First-principles data

optB88-vdW run on Mo1 N3 Ta1 W1 [R3, #146] finished: volume per atom = 10.5 Å³ per atom
WC run on willemite-II Si3N4 finished: total energy with respect to the P63/m structure = 83.40 meV atom⁻¹
PET-MAD-S 1.6 (machine-learned potential) run on Ca1 Cl6 Sr2 [I4/mmm, #139] finished: formation enthalpy = -2.60 eV/atom
PBE run on Ba2 O6 Ti1 Zr1 [P4/mmm, #123], (110)-plane biaxial strain: -1% finished: volume per atom = 13.9 Å³ per atom
PBEsol run on L12 Ni3Mn [Pm-3m, #221], (111)-plane biaxial strain: +1% finished: volume per atom = 10.9 Å³ per atom; vs measured: unstrained Ni3Mn (Pm-3m): volume 11.60 Å³/atom (diffraction)
PBEsol run on CuCrS2 [R-3m], -3% uniaxial strain along [0001] finished: electron effective mass m* = 0.64 m₀
PBEsol run on LaYNb2O8 [C2], +3% biaxial strain in the (010) plane finished: volume per atom = 13.3 Å³ per atom
MS2 run on rock-salt TaC [Fm-3m, #225] finished: density of electronic states g(E) within roughly 0.2 eV on either side of the Fermi level = 0.303 states/eV per atom, mean Fermi velocity ⟨vF⟩ = 10.01 10⁵ m/s, Hill shear modulus = 231.4 GPa, Young's modulus (Voigt–Reuss–Hill average) = 568.4 GPa, C11 = 785.8 GPa, C12 = 129.9 GPa; vs measured: shear modulus 220 GPa (B1, 300 K), Young's modulus 560 GPa, C11 550 GPa (B1, single crystal, neutron data), C12 150 GPa (B1, single crystal, neutron data)
rev-vdW-DF2 run on Au1 F2 H2 Sc1 [R3m, #160] finished: lattice constant a = 3.311 Å, unit-cell parameter c = 25.77 Å, ρ_calc = 5.741 g/cm³, nearest-neighbor distance averaged over all atoms = 1.932 Å
PBEsol run on Si2GeSn [Pmm2] finished: volume per atom = 23.9 Å³ per atom
r²SCAN run on InGa2Al2N5 [R3m], -1.6% biaxial strain in the (11-20) plane finished: (11-20) out-of-plane strain = 1.017 %
LDA run on Hg1 Mg2 S1 Te3 Zn1 [Pmm2, #25], (001)-plane biaxial strain: -0.5% finished: hole effective mass mh* harmonically averaged over directions = 0.514 m₀
PBE run on Mg5ZnO6 [P31m], +1.5% shear strain between [11-20] and [0001] finished: hole effective mass mh* harmonically averaged over directions = 1.142 m₀, strain energy per atom = 0.449 meV atom⁻¹, shear stress = 0.781 GPa
rev-vdW-DF2 run on C3 Si2 Ta1 [Imm2, #44], (001)-plane biaxial strain: +2% finished: volume per atom = 11.9 Å³ per atom
PET-OMAD-S (machine-learned potential) run on Ge1 O4 Zr1 [Cmmm, #65], uniaxial strain ∥ [100]: +2% finished: strain energy per atom = 4.511 meV atom⁻¹, uniaxial stress (tension positive) = 6.428 GPa
PBE run on cubic perovskite KNiF3 [Pm-3m, #221] finished: θD from the mean sound velocity = 442.1 K; vs measured: Debye temperature 478 K (perovskite, 298 K, from elastic constants, Hill average of measured single-crystal constants, ultrasonic pulse)
r²SCAN run on marcasite-type RuAs2, +1.5% strain along the [010] axis, no transverse cell relaxation finished: electron effective mass m* = 0.77 m₀
optB88-vdW run on C6 Hf1 Nb1 Ta3 Zr1 [Cm, #8], uniaxial strain ∥ [001]: +1.5% finished: density of electronic states g(E) within roughly 0.4 eV on either side of the Fermi level = 0.304 states/eV per atom
MACE-MPA-0 (machine-learned potential) run on Hf1 Li8 O6 [R-3, #148], uniaxial strain ∥ [0001]: +3% finished: strain energy per atom = 3.924 meV atom⁻¹, uniaxial stress (tension positive) = 4.512 GPa
WC run on Co1 Fe2 Pt1 [P2/m, #10] finished: calculated bandgap = 0.00 eV
r²SCAN run on Br6 Cu2 W1, atomically thin sheet finished: work function Φ = 4.99 eV
LAK run on Pt3In2 [P63/mmc], -0.75% uniaxial strain along [0001] (remark: doubtful) finished: density of electronic states g(E) within roughly 0.4 eV on either side of the Fermi level = 0.223 states/eV per atom
GW (G0W0@PBE) run on As1 I1 Zn2 [P3m1, #156] finished: calculated smallest direct gap = 1.034 eV
PBE run on Zr5SiN8 [F-43m] (remark: without LO-TO splitting) finished: highest-frequency Γ mode without LO–TO splitting = 784 cm-1
PET-OMat-S (machine-learned potential) run on Ni1 Ru1 Si4 [R-3m, #166] (remark: without LO-TO splitting) finished: highest-frequency Γ mode without LO–TO splitting = 344 cm-1
CHGNet 0.3.0 (machine-learned potential) run on F4 Mn1 Zn1 [P4/mmm, #123] finished: highest Gamma-point phonon wavenumber of the calculated cell = 445.6 cm-1
PBE+D3(BJ) run on Ge1 Sn1 Te4, atomically thin sheet (remark: without LO-TO splitting) finished: highest-frequency Γ mode without LO–TO splitting = 176 cm-1
PET-OMat-S (machine-learned potential) run on Fe2 Mn1 Ni4 Pd1 [Pmmm, #47] (remark: not the ground state) finished: bulk modulus = 158 GPa
PBE run on CrPt2Si3 [Pmc21] finished: net magnetic moment μ = 0.00 μB/atom
MACE-MPA-0 (machine-learned potential) run on Ca1 Nb2 O6 Sr1 [P4/mmm, #123] finished: bulk modulus = 181 GPa
HSE03 run on As1 Br1 V1 [Cmmm, #65], at 1 gigapascals finished: net magnetic moment μ = 0.00 μB/atom
PET-OMat-S (machine-learned potential) run on Cu3 Nb1 S1 Se3 [R3m, #160] finished: bulk modulus = 36 GPa